| formula | symmetry | case | functional | result | expt. |
|---|---|---|---|---|---|
| HfWVC3 | P-3m1 | - | DFT-PBE | lattice constant a 3.108 Å; lattice constant c 15.23 Å; density 11.71 g/cm³; mean distance to the nearest neighbour 2.176 Å; shortest distance from C to its first shell of neighbours 2.116 Å; longest distance from C to its first shell of neighbours 2.279 Å | - |
| ordered Mg0.5Zn0.5O | #156 | - | DFT-PBE | lattice constant a 3.298 Å; lattice constant c 5.202 Å; density 4.125 g/cm³; mean distance to the nearest neighbour 1.995 Å | - |
| Cd4CCl4 | #139 | - | DFT-r2SCAN | lattice constant a 4.760 Å; lattice constant c 15.43 Å; density 5.731 g/cm³; mean distance to the nearest neighbour 2.586 Å | - |
| PtPd2NiGe4 | #6 | (001) plane strained biaxially by -0.5% | DFT-PBE | lattice constant a 5.665 Å; lattice constant b 3.613 Å; lattice constant c 6.216 Å; density 9.884 g/cm³; mean distance to the nearest neighbour 2.465 Å; shortest distance from Pd to its first shell of neighbours 2.437 Å | - |
| ordered GaSe0.75S0.25 | #156 | - | r2SCAN+D3(BJ) | lattice constant a 3.710 Å; lattice constant c 15.93 Å; density 4.792 g/cm³; mean distance to the nearest neighbour 2.419 Å | - |
| MgTbCo | #62 | - | DFT-PBE | lattice constant a 7.024 Å; lattice constant b 3.903 Å; lattice constant c 8.644 Å | - |
| MoAg | #65 | (001) plane strained biaxially by -1.6% | DFT-PBEsol | lattice constant a 3.348 Å; lattice constant b 3.951 Å; lattice constant c 4.677 Å; density 10.94 g/cm³; mean distance to the nearest neighbour 2.589 Å; shortest distance from Mo to its first shell of neighbours 2.589 Å | - |
| FeBC | P63mc | +1% biaxial strain in the (11-20) plane | DFT-PBE | lattice constant a 2.741 Å; lattice constant c 7.561 Å; density 5.345 g/cm³; mean distance to the nearest neighbour 1.750 Å; shortest distance from Fe to its first shell of neighbours 2.032 Å; longest distance from Fe to its first shell of neighbours 2.375 Å | - |
| Li2PbNP | #123 | - | DFT-PBE | lattice constant a 4.065 Å; lattice constant c 4.717 Å; density 5.668 g/cm³; mean distance to the nearest neighbour 2.266 Å | - |
| HfGeSi2O8 | #47 | under 20 GPa pressure | DFT-r2SCAN | lattice constant a 2.814 Å; lattice constant b 6.141 Å; lattice constant c 6.150 Å; density 6.802 g/cm³; mean distance to the nearest neighbour 1.798 Å; shortest distance from O to its first shell of neighbours 1.745 Å | - |
| Rb2SnO2 | #19 | (001) plane strained biaxially by -0.5% | DFT-PBE | lattice constant a 5.866 Å; lattice constant b 7.609 Å; lattice constant c 11.50 Å; density 4.163 g/cm³; mean distance to the nearest neighbour 2.377 Å; shortest distance from Sn to its first shell of neighbours 2.029 Å | Rb2SnO2 (P212121): a = 5.761, b = 7.493, c = 11.167 Å (diffraction, on the paper's own axes) |
| Nd2CuO4 | I4/mmm | - | DFT-PBE | lattice constant a 3.768 Å; lattice constant c 12.86 Å; density 7.568 g/cm³; mean distance to the nearest neighbour 2.080 Å | a = 3.944 Å (tetragonal), density = 7.3 g/cm³ (tetragonal) |
| Y2AlN3 | #164 | under 3 GPa pressure | DFT-PBE | lattice constant a 3.295 Å; lattice constant c 7.933 Å; density 5.496 g/cm³; mean distance to the nearest neighbour 2.289 Å; mean distance from the Y site to its 6 nearest neighbours 2.379 Å | - |
| CuPd5P2As2 | #42 | - | DFT-PBEsol | lattice constant a 7.683 Å; lattice constant b 8.243 Å; lattice constant c 10.99 Å; density 7.702 g/cm³; mean distance to the nearest neighbour 2.370 Å; shortest distance from Cu to its first shell of neighbours 2.365 Å | - |
| ordered Ge1.5Si1.5N4 | #174 | - | DFT-PBEsol | lattice constant a 7.833 Å; lattice constant c 2.994 Å; density 4.323 g/cm³; mean distance to the nearest neighbour 1.766 Å; shortest distance from Ge to its first shell of neighbours 1.822 Å; longest distance from Ge to its first shell of neighbours 1.855 Å | - |
| Sr2RuTaO6 | P4/mmm | - | DFT-PBEsol | lattice constant a 3.986 Å; lattice constant c 7.916 Å; density 7.306 g/cm³; mean distance to the nearest neighbour 2.113 Å | - |
| α-GeTe | - | - | DFT (LDA) | lattice constant a 4.131 Å; lattice constant c 10.36 Å; density 6.513 g/cm³; mean distance to the nearest neighbour 2.815 Å | a = 4.173, c = 10.691 Å (300 K, diffraction), density = 6.19 g/cm³ (298 K) |
| 2H-ScCuO2 | #194 | (0001) plane strained biaxially by -1.6% | DFT-PBE | lattice constant a 3.197 Å; lattice constant c 11.56 Å; density 4.559 g/cm³; mean distance to the nearest neighbour 1.915 Å; shortest distance from Sc to its first shell of neighbours 2.120 Å; longest distance from Sc to its first shell of neighbours 2.120 Å | unstrained ScCuO2 (P63/mmc): a = 3.223, c = 11.413 Å |
| Na2V2O3F2 | C2/m | - | PBE+U | lattice constant a 12.09 Å; lattice constant b 8.377 Å; lattice constant c 5.766 Å; β of the conventional cell 92.10 ° | - |
| BiSb3SeTe5 | #8 | (100) plane strained biaxially by -2.4% | PBE+D3(BJ) | lattice constant a 20.45 Å; lattice constant b 4.154 Å; lattice constant c 7.206 Å; density 7.054 g/cm³; mean distance to the nearest neighbour 2.957 Å; shortest distance from Sb to its first shell of neighbours 2.808 Å | - |
| MnSe2O6 | P21/c | - | DFT-r2SCAN | lattice constant a 5.075 Å; lattice constant b 6.776 Å; lattice constant c 8.808 Å; density 4.098 g/cm³; mean distance to the nearest neighbour 1.742 Å; β of the conventional cell 124.3 ° | a = 5.061, b = 6.66 Å (single crystal, single-crystal X-ray diffraction, on the paper's own axes) |
| Sn2Ge3Si7 | Cm | +1.5% uniaxial strain along [001] | DFT-r2SCAN | lattice constant a 20.93 Å; lattice constant b 3.947 Å; lattice constant c 6.694 Å; density 3.917 g/cm³; mean distance to the nearest neighbour 2.428 Å; shortest distance from Si to its first shell of neighbours 2.377 Å | - |
| KBaFe4As4 | Cmmm | - | DFT-PBE | lattice constant a 5.560 Å; lattice constant b 13.17 Å; lattice constant c 5.561 Å | - |
| zinc-blende ZnO | - | - | DFT-PBEsol | lattice constant a 4.550 Å; density 5.737 g/cm³; mean distance to the nearest neighbour 1.970 Å | a = 4.463 Å (zinc blende); ZnO (zincite, P63mc): density = 5.675 g/cm³ (at STP) |
| PbBeS2 | #187 | - | rVV10 | lattice constant a 3.621 Å; lattice constant c 17.80 Å; density 4.606 g/cm³; mean distance to the nearest neighbour 2.370 Å | - |
| Ba2SrTi3O9 | #25 | ε_[010] = -1%, uniaxial | DFT-PBE | lattice constant a 3.970 Å; lattice constant b 11.77 Å; lattice constant c 4.169 Å; density 5.537 g/cm³; mean distance to the nearest neighbour 2.070 Å; shortest distance from Ba to its first shell of neighbours 2.792 Å | - |
| AgAuSn | #139 | ε_[110] = -3%, uniaxial | DFT-PBEsol | lattice constant a 4.026 Å; lattice constant c 14.48 Å; density 11.99 g/cm³; mean distance to the nearest neighbour 2.785 Å; shortest distance from Ag to its first shell of neighbours 2.814 Å; longest distance from Ag to its first shell of neighbours 3.180 Å | - |
| monoclinic LaTaO4 | P21/c | +0.5% uniaxial strain along [010] | DFT-r2SCAN | lattice constant a 7.662 Å; lattice constant b 5.604 Å; lattice constant c 7.807 Å; density 7.758 g/cm³; mean distance to the nearest neighbour 2.033 Å; shortest distance from O to its first shell of neighbours 1.922 Å | LaTaO4 (monoclinic P21/c): a = 7.63, b = 5.579, c = 7.822 Å (ceramic, 303 K, powder diffraction, on the paper's own axes) |
| wurtzite InN | P63mc | +1% biaxial strain in the (0001) plane | DFT-PBEsol | lattice constant a 3.574 Å; lattice constant c 5.670 Å; density 6.821 g/cm³; mean distance to the nearest neighbour 2.168 Å; shortest distance from N to its first shell of neighbours 2.168 Å; longest distance from N to its first shell of neighbours 2.171 Å | unstrained InN (wurtzite, P63mc): a = 3.545, c = 5.703 Å (298 K), density = 6810 kg/m³ (300 K) |
| YSc4N5 | #166 | - | DFT-PBEsol | lattice constant a 3.219 Å; lattice constant c 39.42 Å; density 4.771 g/cm³; mean distance to the nearest neighbour 2.267 Å; shortest distance from Y to its first shell of neighbours 2.355 Å; longest distance from Y to its first shell of neighbours 2.355 Å | - |
| Pt4GeSi3 | Pm | +1% uniaxial strain along [100] | DFT-PBEsol | lattice constant a 5.686 Å; lattice constant b 3.613 Å; lattice constant c 5.945 Å; density 12.74 g/cm³; mean distance to the nearest neighbour 2.434 Å; shortest distance from Ge to its first shell of neighbours 2.507 Å | - |
| Be3Gd2Zn3Sb3 | #189 | - | PBE+U | lattice constant a 7.981 Å; lattice constant c 3.976 Å | - |